HSE06 hybrid DFT gives the (101) surface of InAg<sub>2</sub>Y<sub>3</sub> in P4/mmm, no. 123 (3.4-Å-thick slab) (remark: doubtful: it includes the strain energy of another functional's geometry) a specific surface energy of 1.21 J/m2.
r2SCAN meta-GGA predicts that a Zn dopant on a Pd site (ZnPd) in Au<sub>6</sub>PdTi in C2/m, no. 12 (1-in-4 replacement) has a DOS within ~0.4 eV of E<sub>F</sub> of 0.525 states/eV per atom.
DFT-LDA gives PtSn<sub>2</sub>Se<sub>6</sub> in R-3, no. 148 (remark: doubtful: it relaxed to a cell whose proportions differ from the given one's by over 8%) a ΔE<sub>f</sub> of -0.40 eV atom⁻¹.
DFT (PBEsol) gives Ta2Nb5Co6 in R-3m a DOS within ~0.4 eV of E<sub>F</sub> of 1.079 states/eV per atom, a modulus of rigidity (Hill average) of 107.2 GPa, a VRH Young's modulus of 279.5 GPa, a C<sub>11</sub> of 405.9 GPa, a C<sub>12</sub> of 142.3 GPa and a C<sub>13</sub> of 159.0 GPa.
HSE06 hybrid DFT gives Ag substituting for Cu in ScCuGa2 in Cmcm (1 in 8) (remark: doubtful: it includes the strain energy of another functional's geometry) a substitutional energy of 0.47 eV.
HSE06 hybrid DFT predicts that a Zn dopant on an In site (ZnIn) in Al<sub>5</sub>InP<sub>2</sub>Sb<sub>4</sub> in P1, no. 1 (1-in-4 replacement) has a computed largest gap near E<sub>F</sub> of 0.852 eV and a computed E<sub>gap</sub> (HOMO-LUMO) of 0.000 eV.
HSEsol gives a neutral vacant Se site (VSe) (site 3 of 3) in ordered PbSe<sub>0.375</sub>Te<sub>0.625</sub> in Pmm2, no. 25 (32-atom supercell) (remark: doubtful) a computed E<sub>gap</sub> (HOMO-LUMO) of 0.455 eV.
r2SCAN meta-GGA predicts that a Sn dopant on a Nb site (SnNb) in NbScAs in P4/nmm, no. 129 (1-in-8 replacement) has a unit-cell parameter a of 3.879 Å, a unit-cell parameter c of 7.462 Å, an average distance from the dopant site to its 8 nearest neighbors of 2.808 Å and an atomic volume change ΔΩ/Ω<sub>0</sub> of 1.376 %.
HISS gives Ti2NbHfO8 in Pmm2 a DOS within ~0.4 eV of E<sub>F</sub> of 0.204 states/eV per atom.
DFT (PBEsol) gives Cr substituting for Si in MgCu2SiS4 in Pmn21 (1 in 4) a total spin magnetic moment of the cell of 1.995 Bohr magnetons and a largest atomic spin magnetic moment of 1.978 Bohr magnetons.
SG4 predicts that a neutral vacant Mg site (VMg) (site 3 of 3) in Mg<sub>9</sub>Ca<sub>2</sub>Sr in R-3m, no. 166 (48-atom supercell) has a DOS within ~0.4 eV of E<sub>F</sub> of 0.632 states/eV per atom.
DFT (PBEsol) predicts that a Se dopant on a P site (SeP) in Pd<sub>2</sub>BaPSb in Fmmm, no. 69 (1-in-6 replacement) has a substitutional energy of -0.34 eV.
DFT (PBEsol) predicts that neutral Ga on the Ag site (GaAg) (site 2 of 4) in Ga<sub>3</sub>Ag<sub>5</sub>Sr<sub>2</sub> in P-4m2, no. 115 (vs. pure elements, 30 atoms/cell) has a formation enthalpy of -0.31 eV.
r2SCAN meta-GGA gives a Zn dopant on a Cd site (ZnCd) (site 4 of 6) in HgCd<sub>6</sub>S<sub>4</sub>Se<sub>3</sub> in R3m, no. 160 (1-in-18 replacement) a substitutional energy of -0.24 eV.
r2SCAN meta-GGA predicts that PbFe2HfO6 in Amm2 (remark: not the ground state) has a ΔE<sub>f</sub> of -2.01 eV atom⁻¹.
HSE06 hybrid DFT predicts that MgPd2Zn in I4/mmm has a DOS within ~0.4 eV of E<sub>F</sub> of 0.214 states/eV per atom.
r2SCAN meta-GGA predicts that Ga substituting for Pb (site 1 of 3) in Pb3CdSn2Se6 in P1 (1 in 6) has a substitutional energy of 1.01 eV.
r2SCAN meta-GGA gives CuPd<sub>2</sub>Co<sub>3</sub>Se<sub>8</sub> in R3m, no. 160 a unit-cell parameter a of 7.080 Å and a unit-cell parameter c of 17.97 Å.
DFT (PBEsol) predicts that Sb substituting for Ti in FeB-type TiSi in Pnma (1 in 16) has a substitutional energy of 4.79 eV.
r2SCAN meta-GGA predicts that Ba3V2O8 in R-3m has a unit-cell parameter a of 5.790 Å and a unit-cell parameter c of 21.34 Å. Experiment gives it a = 5.785, c = 21.317 Å (powder X-ray diffraction).
r2SCAN+D3(BJ) gives a neutral vacant Lu site (VLu) in ZrScLuO<sub>5</sub> in Cmc2<sub>1</sub>, no. 36 (32-atom supercell) a computed largest gap near E<sub>F</sub> of 3.257 eV and a computed E<sub>gap</sub> (HOMO-LUMO) of 0.598 eV.
r2SCAN meta-GGA gives FeMn<sub>3</sub>B<sub>3</sub>C in Pm, no. 6 a magnetic moment per atom of 1.20 μB/atom.
PET-OMat-S (machine-learned potential) predicts that the (001) surface of Cu<sub>4</sub>Ni<sub>4</sub>Rh in I4/mmm, no. 139 (7.0-Å-thick slab) has a specific surface energy of 2.04 J/m2.
r2SCAN+D3(BJ)-ATM gives a Ga dopant on a Cd site (GaCd) (next to 1 S and 3 Se) in Cd<sub>5</sub>MgS<sub>2</sub>Se<sub>4</sub> in R3, no. 146 (1-in-10 replacement) a computed largest gap near E<sub>F</sub> of 1.462 eV and a computed E<sub>gap</sub> (HOMO-LUMO) of 0.000 eV.
r2SCAN+SOC predicts that the (100) surface of PtPdGe in I-4m2, no. 119 (9.9-Å-thick slab) (remark: doubtful: it includes the strain energy of another functional's geometry) has a specific surface energy of 1.30 J/m2.
HSE06 hybrid DFT predicts that a neutral O interstitial in VAl4O7 in Cmcm (24-atom cell) has a computed largest gap near E<sub>F</sub> of 2.565 eV, a computed E<sub>gap</sub> (HOMO-LUMO) of 2.565 eV, a total spin magnetic moment of the cell of 4 Bohr magnetons and a largest atomic spin magnetic moment of 1.646 Bohr magnetons.
DFT (PBEsol) gives Pb4Cd3S3Se4 in Cm an average volume per atom of 24.7 Å^3/atom.
r2SCAN+rVV10 predicts that Zn<sub>4</sub>NiZr<sub>5</sub> in P4/mmm, no. 123 has an average volume per atom of 17.7 Å^3/atom.
HISS gives Ga<sub>3</sub>In<sub>4</sub>Sb<sub>7</sub> in R3, no. 146 a computed largest gap near E<sub>F</sub> of 0.783 eV and a computed E<sub>gap</sub> (HOMO-LUMO) of 0.783 eV.
HSE06 hybrid DFT gives W substituting for Si (site 4 of 8) in 24R-SiC in R3m (12.5% W) (remark: doubtful: the moment doesn't fit the electron count, so bands are partly filled on this k-mesh) a computed E<sub>gap</sub> (HOMO-LUMO) of 0.000 eV, a total spin magnetic moment of the cell of 1 Bohr magnetons and a largest atomic spin magnetic moment of 0.510 Bohr magnetons.
DFT (PBEsol) predicts that Cs2Sr4BiSbO10 in C2/m (remark: doubtful) has a harmonic average of the effective mass of holes over crystal directions of 2.376 mₑ.
MACE-MPA-0 (machine-learned potential) gives Co4FePtNi12 in P-1 a bulk modulus B<sub>0</sub> of 213 GPa.